Simulation summary

Compound	Symmetry	Case	Functional	Remark	Result	measured
hcp Al	P63/mmc	-	DFT-PBEsol	-	ab-plane electron-phonon resistivity at room temperature 2.821 μΩ cm; phonon contribution to the c-axis resistivity at room temperature 2.433 μΩ cm; dimensionless electron–phonon coupling λ_el-ph 0.475; electron mean free path λ (300 K) 18.49 nm	Al (Fm-3m): resistivity = 2.7 μΩ cm, resistivity = 2.8 μΩ cm (bulk), electron–phonon coupling constant = 0.38 (by McMillan's formula)
magnesium oxide (MgO)	-	-	DFT (LDA)	-	mean atomic volume 9.0 Å³ per atom	volume = 9.33 Å³/atom (diffraction)
Fe2CrCSn	P4/mmm	+3% uniaxial strain along [001], other dimensions held	mBEEF	-	density of states N(E) averaged over approximately E_F ± 0.2 eV 0.659 states/eV per atom; spin polarisation near the Fermi level -11.75 %; largest on-site spin moment 2.835 Bohr magnetons; energy difference ΔE with respect to the unstrained lattice 7.337 meV per atom; longitudinal stress in uniaxial tension (+) or compression (−) 5.700 GPa	-
zirconium nickel aluminum antimonide Zr2Ni2AlSb	I-42d	-	PET-OMat-S (machine-learned potential)	-	bulk modulus B 122 GPa	-
SrCaPt2Ga	Imm2	-1.5% biaxial strain in the (010) plane, other dimensions held	DFT-r2SCAN	-	density of states N(E) averaged over approximately E_F ± 0.2 eV 0.355 states/eV per atom; energy difference ΔE with respect to the unstrained lattice 6.098 meV per atom; average in-plane stress (tensile positive) -2.944 GPa	-
Sc6BiSb2S3	C2/m	-	DFT-PBEsol	-	bulk modulus B 86 GPa	-
germanium nitride (Ge3N4)	I-43d	-	evGW0@r2SCAN	-	theoretical smallest direct gap 3.783 eV	-
Re-Pd compound RePd8	I4/mmm	-	GFN1-xTB (tight binding)	-	Hill-averaged shear modulus G_H 32.23 GPa; Young's modulus (Voigt–Reuss–Hill average) 89.92 GPa; second-order elastic constant C11 184.0 GPa; second-order elastic constant C12 115.5 GPa; second-order elastic constant C13 128.9 GPa; second-order elastic constant C33 169.5 GPa	-
Mo2CrS2Se4	P3m1	-	DFT (LDA)	not the ground state; doubtful	mean atomic volume 18.7 Å³ per atom	-
Mg2CdHg4Se7	R3m	-	r2SCAN+SOC	doubtful: it includes the strain energy of another functional's geometry	formation energy from the elements -0.68 eV/atom	-
aluminum gallium nitride Al4GaN5	Immm	-	DFT-PBEsol	-	formation energy from the elements -1.11 eV/atom	-
LiCuGa2Se2S2	C2	+2.4% biaxial strain in the (010) plane	PET-OMat-S+D3(BJ) (machine-learned potential)	-	lowest zone-centre optic mode frequency (negative when imaginary) 68.94 1/cm	-
indium tin antimonide InSnSb	P3m1	-1.5% uniaxial strain along [0001]	DFT-r2SCAN	doubtful	mean magnitude of the group velocity on the Fermi surface 8.485 10⁵ m/s	-
lonsdaleite germanium	-	+1% uniaxial strain along [1-100]	DFT-r2SCAN	-	lowest zone-centre optic mode frequency (negative when imaginary) 57.96 1/cm	-
LiScSn2O6	R3	on the lattice of LiAlSn2O6	DFT-r2SCAN	-	theoretical smallest direct gap 4.037 eV	-
Ru-Ir-Ga compound RuIrGa2	Fm-3m	-	optB88-vdW	doubtful: it includes the strain energy of another functional's geometry	formation energy from the elements -0.27 eV/atom	-
Sc-Co-Ni compound Sc5Co4Ni	P4/mmm	+2.4% uniaxial strain along [100]	DFT-PBEsol	without LO-TO splitting	highest optical phonon frequency at Γ 307 1/cm	-
Ti-Mo-Co compound Ti5MoCo4	P4/mmm	+1.5% biaxial strain in the (110) plane	EAM (force field)	-	mean atomic volume 15.0 Å³ per atom	-
Cd2HgSeTe2	Imm2	-	MN15-L	-	theoretical smallest direct gap 0.439 eV	-
zinc tantalum nitride ZnTa2N4	Fd-3m	-	v2-sregTM	-	electron effective mass m* 0.19 m_e	-
Si3CO8	P1	-	DFT-PBEsol	-	Hill-averaged shear modulus G_H 25.02 GPa; Young's modulus (Voigt–Reuss–Hill average) 65.69 GPa; largest normal-mode wavenumber at the simulation cell's Brillouin-zone center 1195 1/cm; mixing energy relative to SiO2 and CO2 in the P1 structure 41.29 meV per atom; Poisson's ratio ν_H in the Hill approximation 0.313; speed of sound (longitudinal, polycrystalline) 6.450 km/s	-
CoPt2Al4	R-3m	+2.4% biaxial strain in the (0001) plane	DFT-r2SCAN	without LO-TO splitting	highest optical phonon frequency at Γ 351 1/cm	-
Y2Cu2Sn2Se5S	P1	-	DFT-HSE06	doubtful: the cells may differ in a second way, such as a distortion that only some of them made, so their differences needn't come from the stated change	theoretical band gap E_g 1.61 eV	-
Zr3SeS5	R3	-0.5% biaxial strain in the (0001) plane	GLLB-SC	-	theoretical smallest direct gap 2.290 eV	-
Ta-Nb-V-Al compound TaNb3V4Al4	Pmm2	+1% biaxial strain in the (001) plane, other dimensions held	PET-MAD-S 1.6 (machine-learned potential)	-	energy difference ΔE with respect to the unstrained lattice 3.356 meV per atom; average in-plane stress (tensile positive) 3.378 GPa	-
CaC4Se4	I41/amd	-	DFT-HSE06	-	theoretical band gap E_g 1.71 eV	-
Ca-Mg-Au compound Ca2MgAu	Cmmm	-	DFT-PBEsol	-	mean atomic volume 26.3 Å³ per atom	-
Li2Pb2PSb	R3m	-	DFT-PBEsol	-	formation energy from the elements -0.16 eV/atom	-
SrGa2O4	Pnma	-	DFT-HSE06	-	lowest zone-centre optic mode frequency (negative when imaginary) 85.10 1/cm	-
Ba2MgCdZn2Se6	C2/m	-	WC	doubtful: it includes the strain energy of another functional's geometry	formation energy from the elements -1.18 eV/atom	-
rock-salt indium nitride	Fm-3m	-3% uniaxial strain along [110]	DFT-HSE06	-	mean atomic volume 12.3 Å³ per atom	unstrained InN (P63mc): volume = 15.39 Å³/atom (diffraction)
rubidium lanthanum fluoride Rb3LaF6	C2/m	-	DFT-r2SCAN	-	formation energy from the elements -3.50 eV/atom	-